With PBEsol, we obtain for MgMn₆Sn₆ (No. 191) a density of states within about 0.4 eV of the Fermi energy of 0.606 states/eV per atom, a spin polarisation in the vicinity of the Fermi level of -29.88 % and a maximum site-projected spin moment of 2.291 μ_B. As measured, it has an ordered moment of 2.32 μB (powder, for Mn, 2 K, neutron diffraction).

Calculations on GeBi2Ga2Te7 (P3m1) (at 1.5 GPa) with LDA (remark: doubtful: the average over energy may be far from the value at the Fermi level itself, and can even change the other way) yield a density of states within about 0.4 eV of the Fermi energy of 0.351 states/eV per atom.

With PBE, we obtain for Co3Pd (P-3m1) a density of states within about 0.4 eV of the Fermi energy of 1.008 states/eV per atom, a spin polarisation in the vicinity of the Fermi level of -61.18 % and a maximum site-projected spin moment of 1.944 μ_B.

Calculations on TiMoSSe3 (P3m1) (-2% biaxial strain in the (0001) plane) with GFN1-xTB (tight binding) (remark: doubtful: it relaxed to a cell whose proportions differ from the given one's by over 8%) yield a density of states within about 0.4 eV of the Fermi energy of 0.444 states/eV per atom, a strain energy per atom of 6.389 meV atom⁻¹ and an average in-plane stress (tensile positive) of -3.043 GPa.